AuPd₂Hf₂ (Cmcm, #63) was studied in HSE03, where its calculated E_g equals 0.00 eV.
Within r2SCAN+D3(BJ), BiSbP₂S₂ (P1, #1) is found to have a calculated E_g of 0.90 eV.
Sn₂ZrS₂Se₄ (C2/m, #12) was studied in HISS, where its calculated E_g equals 1.23 eV.
Within HISS, a (110)-oriented AlRu₄Nb₃ surface (P4/mmm, #123) (6.5 Å thin film) is found to have a calculated E_g of 0.00 eV.
Within LDA, AlPtMnTi (F4̄3m, #216) (remark: doubtful: the gap is so narrow that the bands may be crossed or inverted) is found to have a calculated E_g of 0.13 eV.
Ca3Pt3Ni2PdGe6 (F222) was studied in HSE06, where its calculated E_g equals 0.00 eV.
a (010)-oriented Sr₆SeTe₅ surface (C2/m, #12) (20.8 Å thin film) was studied in HSE12s, where its calculated E_g equals 2.13 eV.
BaSnS3 (P4mm) was studied in PBEsol, where its calculated E_g equals 0.00 eV.
Within v2-sregTM, UCuSb2 (P4/nmm) is found to have a calculated E_g of 0.00 eV.
a (100)-oriented Zn₂Cd₃S₃Se₂ surface (Imm2, #44) (8.1 Å thin film) was studied in HISS, where its calculated E_g equals 2.89 eV.
a (112̄0)-oriented Nb₂Zr₂C₃ surface (R3̄m, #166) (8.0 Å thin film) was studied in HSE06, where its calculated E_g equals 0.00 eV.
Zn₃AuCa (Cmcm, #63) was studied in r²SCAN, where its calculated E_g equals 0.00 eV.
Within HSE06, PbNb₄Ta₄ (Imm2, #44) is found to have a calculated E_g of 0.00 eV.
Within HSE06, GaBa₄O (Pmn2₁, #31) is found to have a calculated E_g of 0.00 eV.
Within HSE06, In₃ScGa₂N₆ (P1, #1) is found to have a calculated E_g of 2.00 eV.
a (001)-oriented Nb₅Se₄ surface (I4/m, #87) (3.4 Å thin film) was studied in PBEsol, where its calculated E_g equals 0.00 eV. Measurements on bulk Nb5Se4 (I4/m) find a band gap of 0 eV (a metal, no gap).
Within MGGAC, Pu₂SbP (P4/mmm, #123) is found to have a calculated E_g of 0.00 eV.
Within HSEsol, a (100)-oriented RuMnScSi₂ surface (I4̄m2, #119) (5.8 Å thin film) is found to have a calculated E_g of 0.00 eV.
Pd₃Cu₂O₈ (Imm2, #44) was studied in WC, where its calculated E_g equals 0.00 eV.
Within r²SCAN, a (100)-oriented Cu₂MgSiSe₄ surface (I4̄2m, #121) (14.2 Å thin film) is found to have a calculated E_g of 1.23 eV.
Within r²SCAN, tetragonal lead titanate is found to have a calculated E_g of 2.12 eV.
HfZr3Ti4Al6 (Imm2) was studied in PBEsol, where its calculated E_g equals 0.00 eV.
A slab model of the (001) surface of Pt₂Rh (thickness ≈ 12 Å, Pd substituted for the outermost Pt) was studied in r²SCAN, where its calculated E_g equals 0.00 eV.
a (100)-oriented CdPb₃S₄ surface (Imm2, #44) (10.1 Å thin film) was studied in HSE06, where its calculated E_g equals 1.42 eV.